First-principles data

Calculations on Sr₆Nb₄O₁₅ [C2/c] with r2SCAN yield a formation energy per atom of -3.1 eV atom⁻¹.
With r2SCAN+rVV10, we obtain for ZnGa₂As₂ [R3m] a mean atomic volume of 22 Å3/atom.
Calculations on Pd2O(SO4) [P-1] with r2SCAN+rVV10 yield a magnetic moment of 0.0 Bohr magnetons per atom.
Calculations on PdGeS₃ [Pnnm] with rev-vdW-DF2 yield a formation energy per atom of -0.4 eV atom⁻¹.
With r2SCAN+rVV10, we obtain for an AgPSe(100) slab [Pnma] a WF of 4.5 eV.
Calculations on FeSiO₄ [C2/c] with r2SCAN+U yield a mean atomic volume of 11 Å3/atom.
Calculations on Cu₅Si₂ [P4/mmm] with r2SCAN yield a calculated density of 7.16 g/cm3, a formation energy with respect to competing phases of 125 meV/atom, an energy of cohesion of 4.06 eV atom⁻¹ and a density of states at the Fermi level of 0.28 per eV per atom.
Calculations on MnCo₂CuInSi [P4/nmm] with r2SCAN yield a mean atomic volume of 14 Å3/atom.
With r2SCAN, we obtain for the (010) surface of BiNbReO6 [Pna21] a surface energy γ of 1.0 J/m2.
Calculations on a Sr₂CdO₂I₂(011) slab [P2₁/c] with r2SCAN+rVV10 yield a VBM depth below vacuum of 5.6 eV.
Calculations on Sc₆MnNi [Amm2] with r2SCAN yield a formation energy per atom of -0.1 eV atom⁻¹.
With r2SCAN, we obtain for VMn₃Pd₂ [Cmmm] a formation energy per atom of -0.4 eV atom⁻¹.
Calculations on K₂O [Fddd] with HSE06 yield a calculated E_g (direct) of 3.05 eV.
Calculations on Hf2MnAl3 [R-3m] with r2SCAN yield a largest atomic magnetic moment of 3.22 Bohr magnetons, a μ_0M of 0.29 T, a magnitude of the spin polarisation of the Fermi-level density of states of 1 % and an E(lowest non-FM order) − E(FM) of 17 meV per magnetic atom.
With r2SCAN+rVV10, we obtain for an InSn₂Sb(116) slab [I4̄2d] a surface energy γ of 0.6 J/m2.
Calculations on CrSiTeO₇ [P1] with r2SCAN+rVV10 yield a calculated density of 4.33 g/cm3, a formation energy with respect to competing phases of 57 meV/atom and an energy of cohesion of 5.05 eV atom⁻¹.
With r2SCAN, we obtain for Mg₄In₂O₆(O₂) [P1] a calculated density of 5.01 g/cm3, a formation energy with respect to competing phases of 123 meV/atom and an energy of cohesion of 4.69 eV atom⁻¹.
With r2SCAN+U+rVV10, we obtain for NaCu₂VO₄ [I4̄2m] a mean atomic volume of 12 Å3/atom.
Calculations on FeN [P6₃/mmc] with r2SCAN yield a calculated density of 5.39 g/cm3, an energy of cohesion of 4.75 eV atom⁻¹ and a density of states at the Fermi level of 0.086 per eV per atom.
Calculations on Ta₂Nb₆Ge [R3̄] with r2SCAN yield a formation energy per atom of -0.1 eV atom⁻¹.
With r2SCAN, we obtain for ScMo2Re2C4 [P-3m1] a magnetic moment of 0.0 Bohr magnetons per atom.
Calculations on HgZn₂O₃ [P6̄2m] with r2SCAN+rVV10 yield a mean atomic volume of 14 Å3/atom.
Calculations on FeOBr [Pmmn] with r2SCAN+U+rVV10 yield a calculated density of 4.66 g/cm3 and a formation energy with respect to competing phases of 16 meV/atom.
With r2SCAN+rVV10, we obtain for a Lu₃RhO₆(112̄3) slab [R3̄] (remark: may be polar) a surface energy γ of 1.8 J/m2.
With PBEsol+DMFT at 600 K with a fixed double counting, we obtain for Ta₈Mn₇In₅ [P4̄m2] a smaller of the magnetic-ion shares of the valence and conduction band edge states in DMFT, taken as 0 when no gap exists or a wide band sets it of 0.00 %.
Calculations on CuMgCrTe₃ [P2₁/m] with r2SCAN+rVV10 yield a calculated density of 5.99 g/cm3, a formation energy with respect to competing phases of 53 meV/atom, an energy of cohesion of 3.39 eV atom⁻¹ and a density of states at the Fermi level of 0.19 per eV per atom.
Calculations on Be₂Mo₂BN₅ [R3m] with HSE06 yield a calculated E_g (direct) of 2.22 eV.
With r2SCAN, we obtain for LiScSn [F-43m] a calculated energy gap of 0.0 eV.
Calculations on MgOs2O6 [P42/mnm] with HSE06 yield a magnetic moment of 0.0 Bohr magnetons per atom.
With r2SCAN, we obtain for YAP (YAlO₃) a mean atomic volume of 10 Å3/atom. Experiment gives YAlO3 (P63/mmc) a volume of 12.34 Å³/atom (diffraction).
With PBEsol+DMFT at 600 K with a fixed double counting, paramagnetic, we obtain for TiNb3VTe2Se6 [P63/mmc] (double counting: fixed, kelvin: 600) a DMFT bandgap E_g in the PM phase of 0.0 eV, an effective mass enhancement from dynamical mean-field theory of 1.71, a linear specific-heat coefficient γ (DMFT, per f.u.) of 16.6 mJ/(mol K²), a largest long-lived local moment along one axis in paramagnetic DMFT of 0.64 Bohr magnetons and a largest DMFT instantaneous local moment m_inst along the spin quantisation axis of 1.89 Bohr magnetons.
Calculations on Rh₂SbTe₆ [R3̄] with r2SCAN yield a mean atomic volume of 27 Å3/atom.